DFT results

HfSnS$_{4}$ in P-3m1, no. 164
functional: PBE+D3(BJ)
length of lattice vector a: 3.631 Å
c lattice constant: 11.58 Å

stannite Cu2HgGeS4 in I-42m, Cd substituting for Cu, 10% Cd
functional: r²SCAN
length of lattice vector a: 5.584 Å
c lattice constant: 10.49 Å
⟨d⟩ from the doped site to its 4 NNs: 2.538 Å
lattice volume change on a per-atom basis: 2.771 %

KYS2 in R-3m, As substituting for S, 7.14% As
functional: r²SCAN
length of lattice vector a: 4.075 Å
c lattice constant: 21.89 Å
⟨d⟩ from the doped site to its 3 NNs: 2.880 Å
lattice volume change on a per-atom basis: 1.365 %

ZnCd2Se2Te in P3m1, Bi substituting for Se (next to 4 Cd), 25% Bi
functional: r²SCAN
length of lattice vector a: 4.326 Å
c lattice constant: 11.06 Å
⟨d⟩ from the doped site to its 4 NNs: 2.913 Å
lattice volume change on a per-atom basis: 3.852 %

double perovskite Cs$_{2}$AgSbCl$_{6}$
functional: PBE
length of lattice vector a: 10.83 Å
ρ: 3.699 g/cm³
average nearest-neighbor distance: 2.912 Å
average distance between Cs and its 12 nearest neighbours: 3.830 Å
experiment: a = 10.701 Å (powder X-ray diffraction)

GeSi$_{3}$ in R3m, no. 160, Ga at the Si position (next to 4 Si), +1% (0001) biaxial strain ({111} of the parent cubic lattice), 4.17% Ga-doped
functional: PBEsol
length of lattice vector a: 3.927 Å
lattice volume change on a per-atom basis: 0.388 %

La$_{2}$NCl$_{3}$ in Ibam, no. 72
functional: PBEsol
length of lattice vector a: 6.821 Å
lattice parameter b: 13.69 Å
c lattice constant: 6.069 Å
experiment: a = 13.758, b = 6.922, c = 6.185 Å (on the paper's own axes)

4H-Ag, Au on a lattice site (site 2 of 2), 25% Au-doped
functional: PBEsol
length of lattice vector a: 2.872 Å
c lattice constant: 9.370 Å
⟨d⟩ from the doped site to its 12 NNs: 2.878 Å